Computed values

[HSE06] LiLuO2 (Pnma, #62): calculated band gap = 6.12 eV
[PBEsol] Si: the Si(001) surface with 4 O added, structure 545af9: energy from the start = -1.51 eV
[r2SCAN] Gd2CBr (R-3m): volume = 21.6 Å³ per atom
[PBEsol] ZrMoRu2P2 (Pmn2_1, #31): formation energy = -0.90 eV per atom
[r2SCAN+rVV10] CdBeSiSe4 (I-4): magnetic moment = 0.00 μB per atom
[r2SCAN] pure-silica chabazite (SiO2) (R-3m, #166): volume = 22.0 Å³ per atom; vs expt.: SiO2 (P3221): volume = 12.56 Å³/atom (diffraction)
[HSE06+D3] Cd2Ga2S5 (C2, #5): calculated least direct gap = 2.97 eV, density = 4.31 g/cm³, energy above competing phases = 20 meV/atom
[HSE06 configuration-coordinate curves (equal parabolas), with PBE+U band edges corrected to HSE06] Ba point defect in the Al6Ga30N36 host: barrier to hole capture = 0.528 eV